Relaxed structures from a DFT study of interstitial Pt in SrTiO3 (Pm-3m)

They can include metastable forms and reference structures, such as a clean host or a free molecule. Learned potentials proposed many of the starting structures, and made any amorphous part.

A periodic cell (O36PtSr12Ti12, charge +4, net moment 2 μB), relaxed in DD-RSH-CAM with forces of up to 0.20 eV/Å left:
61
Lattice="3.9067 7.8133 3.9067 3.9067 3.9067 -7.8133 -3.9067 7.8133 -3.9067" pbc="T T T"
O 1.942 11.718 -9.749
Ti 1.963 13.77 -9.68
Ti 1.964 9.65 -9.601
Sr -0.03 11.751 -7.893
Sr 3.866 7.736 -7.785
O -1.935 9.755 -7.811
O 1.918 9.751 -7.814
O 1.93 13.697 -7.828
Sr 3.851 15.632 -7.791
Ti -1.986 9.921 -5.99
O 3.893 5.836 -5.894
Ti 1.958 5.859 -5.867
O 1.998 7.807 -5.886
O 3.906 9.744 -5.938
Ti 1.939 9.802 -5.852
O 1.968 11.714 -5.891
O 5.762 11.716 -5.921
O 0.001 13.627 -5.857
Ti 1.918 13.66 -5.888
O 3.88 13.712 -5.903
Ti 5.779 13.672 -5.91
O 1.904 15.613 -5.852
O 3.897 17.56 -5.916
O -0.079 5.931 -5.794
O -1.973 7.812 -5.781
O -0.01 9.735 -5.84
O 2 5.839 -3.899
O -1.977 5.936 -3.899
Pt -1.971 7.836 -3.877
Sr 0.65 7.83 -3.899
Sr 3.965 7.838 -3.905
O 5.75 9.722 -3.912
O -1.958 9.776 -3.907
O 2.029 9.802 -3.917
Sr -0.022 11.654 -3.942
Sr 3.831 11.664 -3.948
Sr 7.11 11.696 -3.939
O 1.954 13.653 -3.922
O 5.762 13.69 -3.923
Sr 3.918 15.588 -3.911
Ti 1.918 13.511 -2.123
O 1.94 3.905 -1.958
O -0.02 5.859 -1.976
Ti 5.831 9.699 -1.969
O 0.001 9.754 -1.963
O -1.947 11.711 -1.968
Ti 1.979 5.858 -1.938
O 2.009 7.803 -1.908
Ti 1.98 9.758 -1.888
O 3.884 9.763 -1.888
O 1.945 11.717 -1.935
O 5.773 11.724 -1.934
O 0.026 13.717 -1.917
O 1.975 5.819 -0.014
Sr 0.001 7.816 -0.023
Sr 3.847 7.811 -0.029
O 1.924 9.79 -0.003
Sr 3.936 11.725 -0.044
Ti 1.872 5.846 1.867
O 3.918 9.718 1.941
O 1.955 11.72 1.941

A periodic cell (O36PtSr12Ti12, charge +3, net moment 1 μB), relaxed in DD-RSH-CAM with forces of up to 0.21 eV/Å left:
61
Lattice="3.9067 7.8133 3.9067 3.9067 3.9067 -7.8133 -3.9067 7.8133 -3.9067" pbc="T T T"
O 1.952 7.809 -9.75
Ti 1.947 9.629 -9.686
Ti 1.953 13.792 -9.697
Sr -0.038 11.749 -7.861
Sr 3.859 7.746 -7.796
O 1.914 9.789 -7.841
O 1.941 13.669 -7.833
Sr 3.872 15.669 -7.795
O 3.907 9.737 -5.961
Ti -1.991 9.895 -5.956
O 3.911 5.829 -5.887
Ti 1.933 5.854 -5.869
O 1.991 7.808 -5.905
O 0.01 9.77 -5.851
Ti 1.947 9.81 -5.895
O 1.99 11.72 -5.875
O 5.761 11.719 -5.922
O 0.005 13.611 -5.857
Ti 1.932 13.667 -5.869
O 3.875 13.726 -5.876
Ti 5.796 13.666 -5.91
O 1.888 15.616 -5.859
O 3.871 17.562 -5.882
O -0.029 5.883 -5.845
O -1.962 7.812 -5.809
Sr 0.01 3.963 -3.941
O 1.998 5.851 -3.903
Pt -1.974 7.808 -3.91
Sr 0.655 7.84 -3.901
Sr 3.969 7.833 -3.901
O 5.739 9.735 -3.909
O -1.965 9.813 -3.924
O 2.046 9.788 -3.915
Sr -0.001 11.665 -3.942
Sr 3.808 11.688 -3.93
Sr 7.133 11.681 -3.93
O 1.938 13.669 -3.899
O 5.787 13.67 -3.923
Sr 3.909 15.587 -3.878
O 1.966 17.545 -3.892
O 1.929 3.9 -1.983
O -1.971 7.804 -2.009
O -0.007 9.727 -1.982
O -1.948 11.715 -1.954
O 1.921 11.715 -1.965
Ti 1.914 13.542 -2.039
O -0.002 5.872 -1.94
Ti 1.973 5.856 -1.922
O 2.023 7.804 -1.905
Ti 5.826 9.711 -1.936
Ti 1.983 9.768 -1.896
O 3.879 9.785 -1.865
O 5.797 11.714 -1.922
O -0.018 13.704 -1.937
O 1.984 5.811 -0.013
Sr -0.003 7.814 -0.019
Sr 3.873 7.8 0
O 1.895 9.804 0
O 1.939 13.618 0.006
Ti 1.885 5.846 1.877
O 3.885 9.743 1.925

A periodic cell (O36PtSr12Ti12, charge +2), relaxed in DD-RSH-CAM:
61
Lattice="3.9067 7.8133 3.9067 3.9067 3.9067 -7.8133 -3.9067 7.8133 -3.9067" pbc="T T T"
O 1.946 7.821 -9.76
Ti 1.964 9.683 -9.702
O 1.933 11.712 -9.718
Ti 1.95 13.727 -9.713
Sr -0.032 11.733 -7.877
Sr 3.863 7.744 -7.811
Sr -0.003 7.787 -7.78
O -1.951 9.766 -7.805
O 1.919 9.759 -7.838
O 1.936 13.698 -7.827
Sr 3.88 15.671 -7.82
O 3.908 9.731 -5.954
O 3.901 5.842 -5.893
Ti 1.933 5.852 -5.876
O 1.985 7.81 -5.893
Ti -1.993 9.837 -5.95
O 0.02 9.781 -5.855
Ti 1.943 9.805 -5.899
O 2.001 11.72 -5.895
O 5.755 11.725 -5.924
O 0.003 13.601 -5.857
Ti 1.94 13.664 -5.874
O 3.871 13.735 -5.878
Ti 5.798 13.686 -5.913
O 3.855 17.554 -5.883
O -0.02 5.872 -5.842
O 1.874 15.617 -5.841
Sr 7.153 11.682 -3.95
Sr 0.012 3.961 -3.936
O 2 5.845 -3.902
Pt -1.97 7.81 -3.913
Sr 0.628 7.838 -3.888
Sr 3.969 7.824 -3.913
O 5.74 9.726 -3.906
O -1.964 9.817 -3.924
O 2.041 9.796 -3.92
Sr -0.003 11.66 -3.927
Sr 3.811 11.694 -3.928
O 1.941 13.639 -3.908
O 5.784 13.679 -3.923
O 1.929 3.889 -1.976
O -0.002 5.862 -1.95
O -0.002 9.739 -1.983
O -1.955 11.706 -1.958
O 1.926 11.726 -1.965
Ti 1.919 13.609 -2.031
O 1.944 15.625 -2.016
Ti 1.988 5.832 -1.933
O 2.025 7.8 -1.908
Ti 5.839 9.71 -1.944
Ti 1.987 9.79 -1.907
O 3.874 9.794 -1.876
O 5.801 11.72 -1.938
O -0.028 13.693 -1.941
O 1.975 5.81 -0.014
Sr 0.003 7.812 -0.044
Sr 3.874 7.801 0.014
O 1.9 9.807 -0.002
O 1.933 13.615 0.001
Ti 1.887 5.823 1.875
O 3.875 9.753 1.932

A periodic cell (O36PtSr12Ti12, charge +1, net moment 1 μB), relaxed in DD-RSH-CAM:
61
Lattice="3.9067 7.8133 3.9067 3.9067 3.9067 -7.8133 -3.9067 7.8133 -3.9067" pbc="T T T"
Ti 1.95 9.736 -9.728
Ti 1.945 13.676 -9.721
O 1.932 11.713 -9.481
Sr 3.867 7.752 -7.825
O 1.901 9.66 -7.825
Sr -0.045 11.726 -7.842
O 1.953 13.79 -7.809
Sr 3.879 15.671 -7.829
O 3.9 9.714 -5.963
O 2.009 11.706 -5.966
O 3.907 5.84 -5.877
Ti 1.935 5.855 -5.873
O 1.988 7.795 -5.868
Ti 5.798 9.708 -5.92
Ti -1.983 9.785 -5.923
Ti 1.954 9.796 -5.925
O 5.737 11.722 -5.907
O 0.005 13.589 -5.879
Ti 1.938 13.668 -5.873
O 3.872 13.747 -5.861
Ti 5.803 13.708 -5.913
O 3.871 17.559 -5.903
O 0.007 9.776 -5.838
O 1.868 15.631 -5.774
Sr 7.163 11.68 -3.957
O 1.976 2.05 -3.915
Sr 0.008 3.957 -3.919
O 1.98 5.825 -3.912
Pt -1.973 7.808 -3.916
Sr 0.621 7.842 -3.879
Sr 3.974 7.814 -3.908
O 5.737 9.713 -3.907
O 2.047 9.81 -3.925
O -1.978 9.883 -3.921
Sr -0.004 11.664 -3.915
Sr 3.807 11.708 -3.93
O 1.924 13.547 -3.93
O 5.805 13.697 -3.921
Sr 3.918 15.61 -3.903
O 1.944 15.623 -2.258
O -1.937 3.904 -1.96
O 1.908 3.899 -1.967
O 0 9.717 -2
O -1.938 11.715 -1.96
O 1.909 11.715 -1.966
O 5.797 11.729 -1.967
Ti 1.927 13.658 -2.024
O 3.878 13.684 -1.956
Ti 1.978 5.814 -1.927
O -0.003 5.888 -1.946
O 2.046 7.801 -1.926
Ti 5.826 9.726 -1.913
Ti 1.982 9.813 -1.92
O 3.884 9.81 -1.871
O -0.029 13.713 -1.928
O 1.987 5.828 -0.016
Sr 0.022 7.816 -0.033
Sr 3.854 7.8 0.009
O 1.89 9.789 -0.005
O 1.948 13.545 -0.005
O 3.88 9.728 1.925
